First-principles data

With r²SCAN, we obtain for LiNbO<sub>3</sub> [Ama2] an average volume per atom of 24.9 Å^3/atom. Experimentally, LiNbO3 (R3c) has a volume of 10.62 Å³/atom (diffraction). With r²SCAN+rVV10, we obtain for Ba<sub>5</sub>P<sub>2</sub>Pb [C2/c] an average volume per atom of 39.0 Å^3/atom. With r²SCAN, we obtain for ordered Ba<sub>0.5</sub>Ca<sub>1.5</sub>SiO<sub>4</sub> [P-3] an average volume per atom of 13.6 Å^3/atom. Calculations on LaLiO<sub>2</sub> [I4<sub>1</sub>/amd] with r²SCAN yield an average volume per atom of 15.9 Å^3/atom. Calculations on C<sub>5</sub>Ta<sub>4</sub>Zr [I4/m] with PBE yield an average volume per atom of 11.5 Å^3/atom. With PBEsol, we obtain for B3 MgSe an average volume per atom of 26.2 Å^3/atom. With HSEsol, we obtain for Cs2MgHgF6 [Fm-3m] an average volume per atom of 16.2 Å^3/atom. Calculations on (N2H4)(Se6Br4) [P-1] with r²SCAN+D4 yield an average volume per atom of 22.0 Å^3/atom. With r²SCAN, we obtain for Cs<sub>3</sub>P<sub>5</sub>Ru<sub>4</sub> [C2/m] an average volume per atom of 24.6 Å^3/atom. Calculations on LuZn<sub>2</sub> [Fd-3m] with r²SCAN yield an average volume per atom of 17.8 Å^3/atom. With PBEsol, we obtain for FLi<sub>7</sub>N<sub>2</sub> [Cm] an average volume per atom of 9.1 Å^3/atom. With r²SCAN+rVV10, we obtain for AgBi<sub>2</sub>I<sub>3</sub>O<sub>2</sub> [P2<sub>1</sub>/m] an average volume per atom of 27.1 Å^3/atom.